Computed values

PBEsol run on RuTiBa₂O₆ (space group No. 25) finished: lattice constant a = 3.968 Å, lattice constant b = 7.999 Å, lattice constant c = 3.968 Å, density = 6.852 g/cm³, mean distance to the nearest neighbour = 2.143 Å
PBEsol run on Hf2GeSiO8 (space group P3m1) finished: lattice constant a = 5.665 Å, lattice constant c = 10.12 Å, density = 3.458 g/cm³, mean distance to the nearest neighbour = 1.755 Å
r²SCAN run on ordered Ta₀.₅Nb₀.₅Ru (space group No. 99), +4.5% biaxial strain parallel to (110) finished: lattice constant a = 3.046 Å, lattice constant c = 28.52 Å, density = 12.01 g/cm³, mean distance to the nearest neighbour = 2.652 Å, shortest distance from Ru to its first shell of neighbours = 2.589 Å, longest distance from Ru to its first shell of neighbours = 3.484 Å
PBEsol run on 4H-SiC (space group P63mc), -4.5% biaxial strain in the (0001) plane finished: lattice constant a = 2.941 Å, lattice constant c = 10.19 Å, density = 3.490 g/cm³, mean distance to the nearest neighbour = 1.826 Å, shortest distance from Si to its first shell of neighbours = 1.825 Å, longest distance from Si to its first shell of neighbours = 1.878 Å [experiment: unstrained SiC (4-layer polytype, P63mc): density 3.21 g/cm³ (ceramic, sintered, mixed 4H/6H, powder with 0.6 wt% O); unstrained SiC (4H, P63mc): a = 3.073, c = 10.115 Å]
PBEsol run on ordered Ta₀.₅Nb₀.₅P (space group No. 7) finished: lattice constant a = 4.688 Å, lattice constant b = 4.688 Å, lattice constant c = 6.111 Å, density = 8.991 g/cm³, mean distance to the nearest neighbour = 2.513 Å, β of the conventional cell = 112.6 °
PBE run on fluorite-type CoSi₂ (space group No. 225) finished: lattice constant a = 5.358 Å, density = 4.971 g/cm³, mean distance to the nearest neighbour = 2.320 Å [experiment: a = 5.35 Å (C1), density 5 g/cm³ (cubic)]
PBEsol run on AuPd (space group No. 166), +1.5% biaxial strain parallel to (101̄0) finished: lattice constant a = 2.806 Å, lattice constant c = 13.98 Å, density = 15.62 g/cm³, mean distance to the nearest neighbour = 2.806 Å, shortest distance from Au to its first shell of neighbours = 2.806 Å, longest distance from Au to its first shell of neighbours = 2.872 Å
PBEsol run on Ni₃TiGeSi₃ (space group No. 6) finished: lattice constant a = 5.628 Å, lattice constant b = 2.915 Å, lattice constant c = 6.331 Å, density = 6.090 g/cm³, mean distance to the nearest neighbour = 2.357 Å, β of the conventional cell = 91.24 °
r²SCAN run on ordered Ta₂.₅Nb₀.₅Sb (space group No. 115), +1% biaxial strain parallel to (001) finished: lattice constant a = 5.333 Å, lattice constant c = 5.238 Å, density = 13.83 g/cm³, mean distance to the nearest neighbour = 2.718 Å, shortest distance from Sb to its first shell of neighbours = 2.940 Å, longest distance from Sb to its first shell of neighbours = 2.979 Å
PBE run on TaNbC (space group P-3m1), +0.75% biaxial strain in the (11-20) plane finished: lattice constant a = 3.145 Å, lattice constant c = 10.02 Å, density = 11.13 g/cm³, mean distance to the nearest neighbour = 2.196 Å, shortest distance from C to its first shell of neighbours = 2.192 Å, longest distance from C to its first shell of neighbours = 2.217 Å
PBE run on clausthalite (PbSe), -1% uniaxial strain parallel to [111] finished: lattice constant a = 6.212 Å, density = 7.932 g/cm³, mean distance to the nearest neighbour = 3.106 Å, shortest distance from Se to its first shell of neighbours = 3.106 Å, longest distance from Se to its first shell of neighbours = 3.106 Å, mean transverse strain = 0.339 % [experiment: unstrained PbSe (cubic, Fm-3m): a = 6.125 Å; unstrained PbSe (rock salt, Fm-3m): density 8.26 g/cm³]
PBEsol run on GaB₂N₂P (space group No. 156), external pressure of 12 GPa finished: lattice constant a = 2.949 Å, lattice constant c = 7.316 Å, density = 4.529 g/cm³, mean distance to the nearest neighbour = 1.719 Å, shortest distance from N to its first shell of neighbours = 1.538 Å, longest distance from N to its first shell of neighbours = 1.924 Å
PBE run on SnTiBa₂O₆ (space group No. 99), +1% biaxial strain parallel to (001) finished: lattice constant a = 5.831 Å, lattice constant c = 4.162 Å, density = 6.306 g/cm³, mean distance to the nearest neighbour = 2.161 Å, shortest distance from Ti to its first shell of neighbours = 1.813 Å, longest distance from Ti to its first shell of neighbours = 2.017 Å
r²SCAN run on Hf2NbTi3C6 (space group C2/m) finished: lattice constant a = 16.41 Å, lattice constant b = 3.161 Å, lattice constant c = 5.450 Å, density = 8.284 g/cm³, mean distance to the nearest neighbour = 2.210 Å, β of the conventional cell = 109.3 °
PBEsol run on PX-phase TiPbO₃, +3% biaxial strain parallel to (001) finished: lattice constant a = 12.76 Å, lattice constant c = 3.718 Å, density = 6.651 g/cm³, mean distance to the nearest neighbour = 1.918 Å, shortest distance from Ti to its first shell of neighbours = 1.774 Å, longest distance from Ti to its first shell of neighbours = 1.932 Å [experiment: unstrained TiPbO3 (I4/m): a = 12.385, c = 3.82 Å (293 K, synchrotron powder diffraction); unstrained TiPbO3 (P4mm): density 7.78 g/cm³ (ceramic)]
PBE run on ordered W₀.₇₅Mo₀.₂₅O₃ (space group No. 25), +2.4% uniaxial strain parallel to [010] finished: lattice constant a = 5.286 Å, lattice constant b = 10.96 Å, lattice constant c = 3.993 Å, density = 6.028 g/cm³, mean distance to the nearest neighbour = 1.838 Å, shortest distance from O to its first shell of neighbours = 1.720 Å
r²SCAN run on ordered PbS₀.₅Te₀.₅ (space group No. 129), external pressure of 3 GPa finished: lattice constant a = 4.369 Å, lattice constant c = 12.27 Å, density = 8.139 g/cm³, mean distance to the nearest neighbour = 2.950 Å, shortest distance from S to its first shell of neighbours = 2.894 Å, longest distance from S to its first shell of neighbours = 3.089 Å
PBE run on InAlP2 (space group P3m1) finished: lattice constant a = 4.041 Å, lattice constant c = 13.31 Å, density = 3.594 g/cm³, mean distance to the nearest neighbour = 2.447 Å, shortest distance from P to its first shell of neighbours = 2.381 Å, longest distance from P to its first shell of neighbours = 2.584 Å
PBEsol run on ReMoS₂Te₂ (space group No. 44), -1% biaxial strain parallel to (001) finished: lattice constant a = 6.882 Å, lattice constant b = 7.159 Å, lattice constant c = 10.29 Å, density = 7.883 g/cm³, mean distance to the nearest neighbour = 2.480 Å, shortest distance from Mo to its first shell of neighbours = 2.337 Å
PBEsol run on SiIn (space group No. 119), external pressure of 1 GPa finished: lattice constant a = 5.296 Å, lattice constant c = 2.900 Å, density = 5.834 g/cm³, mean distance to the nearest neighbour = 2.745 Å, shortest distance from Si to its first shell of neighbours = 2.745 Å, longest distance from Si to its first shell of neighbours = 2.900 Å
r²SCAN run on antifluorite PbMg₂ finished: lattice constant a = 6.821 Å, density = 5.355 g/cm³, mean distance to the nearest neighbour = 2.953 Å [experiment: a = 6.84 Å (fluorite type), density 5.1 g/cm³ (antifluorite)]
PBE run on ordered Ge₀.₅Si₂.₅N₄ (space group No. 6), -2.4% biaxial strain parallel to (001) finished: lattice constant a = 7.536 Å, lattice constant b = 2.885 Å, lattice constant c = 7.799 Å, density = 3.635 g/cm³, mean distance to the nearest neighbour = 1.734 Å, shortest distance from N to its first shell of neighbours = 1.717 Å
PBE run on AlB2-type TiB₂ (space group No. 191) finished: lattice constant a = 3.033 Å, lattice constant c = 3.224 Å, density = 4.492 g/cm³, mean distance to the nearest neighbour = 1.961 Å, shortest distance from Ti to its first shell of neighbours = 2.380 Å, longest distance from Ti to its first shell of neighbours = 2.380 Å [experiment: a = 3.028 Å (hexagonal), density 4509 kg/m³ (ceramic)]
rVV10 run on ordered Sn₀.₅Ge₀.₅Se (space group No. 26) finished: lattice constant a = 4.088 Å, lattice constant b = 4.559 Å, lattice constant c = 11.56 Å, density = 5.386 g/cm³, mean distance to the nearest neighbour = 2.665 Å